Computed values

Q: What does PET-OMAD-S (machine-learned potential) give for CuGaC4N4 [P-43m, #215]?
A: The volume is 19.4 Å³ per atom.

Task: estimate the WC result for TlRhF6 [R-3].
Answer: volume 13.8 Å³ per atom

When BiTaO4 (Pnna) is measured, the volume is 13.72 Å³/atom (diffraction).
Task: estimate the optB88-vdW result for BiTaO4 [C2, #5].
Answer: volume 15.6 Å³ per atom

Q: What does PBEsol give for Ba2AgCuTe2F2 [P-4m2, #115] (at a pressure of 1 GPa)?
A: The volume is 22.6 Å³ per atom.

Q: What does LDA give for KLi2Sb [Fm-3m]?
A: The volume is 21.2 Å³ per atom.

Task: estimate the LAK result for SrPdAu4 [F-43m, #216].
Answer: volume 21.8 Å³ per atom

Q: What does HISS+SOC give for Sc2InN3 [Cmcm, #63]?
A: The volume is 11.6 Å³ per atom.

Task: estimate the SOGGA result for HfTiZr6 [Cmmm, #65].
Answer: volume 21.2 Å³ per atom

Q: What does PBEsol give for KNa2POS3 [Cm, #8] (under biaxial strain of +1.5% in the (001) plane)?
A: The volume is 21.9 Å³ per atom.

Q: What does r²SCAN+D3(BJ)-ATM+SOC give for GaAl4PAs4 [Imm2, #44]?
A: The volume is 22.1 Å³ per atom.

Q: What does HSE06+D3 give for PtS2O8 [C2/m, #12]?
A: The volume is 13.5 Å³ per atom.

Q: What does PBEsol give for In4SbN3 [P-43m, #215]?
A: The volume is 19.4 Å³ per atom.

Q: What does HSE06 give for K4Li4Te3Se [Pm]?
A: The volume is 27.8 Å³ per atom.

As measured, TiO2 (P42/mnm) has a volume of 10.39 Å³/atom (diffraction).
Q: What does LDA give for rutile (TiO2)?
A: The volume is 10.1 Å³ per atom.

Experimentally, unstrained LaTaO4 (Cmc21) has a volume of 13.61 Å³/atom (diffraction).
Q: What does SG4 give for orthorhombic LaTaO4 (under biaxial strain of -1.5% in the (100) plane)?
A: The volume is 13.2 Å³ per atom.

Experimentally, MgSiO3 (R-3) has a volume of 8.75 Å³/atom (diffraction).
Task: estimate the PET-OMat-S (machine-learned potential) result for akimotoite (MgSiO3) [R-3].
Answer: volume 9.1 Å³ per atom

Q: What does rVV10 give for NbVS5 [P21/m, #11]?
A: The volume is 22.4 Å³ per atom.

Q: What does HSE03+SOC give for PtZn3 [I4/mmm, #139]?
A: The volume is 14.3 Å³ per atom.

Task: estimate the LDA result for Cd3GeI8 [R-3m].
Answer: volume 33.7 Å³ per atom

Q: What does HSE06 give for RuPtO4 [Cmmm, #65] (remark: doubtful)?
A: The volume is 10.6 Å³ per atom.

Task: estimate the HSE06 result for HfMnPtRh [F-43m, #216].
Answer: volume 16.4 Å³ per atom

Q: What does OFR2 give for CaY2InO [P4/mmm]?
A: The volume is 21.5 Å³ per atom.

Q: What does PBEsol give for K2Ca2BiAs [P4mm, #99] (under biaxial strain of +0.75% in the (001) plane)?
A: The volume is 36.3 Å³ per atom.

Q: What does LDA give for V4TeSe [Imma, #74]?
A: The volume is 16.7 Å³ per atom.

Q: What does r2SCAN give for Hf4AlP [I422, #97]?
A: The volume is 18.8 Å³ per atom.

Q: What does r2SCAN give for Mg2PdAg [P4/mmm, #123]?
A: The volume is 16.8 Å³ per atom.

Q: What does PBEsol give for inverse Heusler Mn2RuSn (under biaxial strain of -0.5% in the (111) plane) (remark: doubtful)?
A: The volume is 13.9 Å³ per atom.

Task: estimate the r2SCAN result for Ti2Co2Ag [Immm, #71] (remark: doubtful).
Answer: volume 14.4 Å³ per atom

Q: What does r²SCAN+rVV10 give for Sn5GeAs6 [Cm, #8]?
A: The volume is 27.2 Å³ per atom.

Task: estimate the optB88-vdW result for Cd2Ag3 [Immm, #71].
Answer: volume 18.9 Å³ per atom

Experiment gives Ag3PS4 (Pmn21) a volume of 21.32 Å³/atom (diffraction).
Q: What does HSE06 give for Ag3PS4 [P-43m, #215]?
A: The volume is 22.2 Å³ per atom.

Q: What does HSE06 give for HfNb3Ti2N6 [P3m1, #156]?
A: The volume is 10.3 Å³ per atom.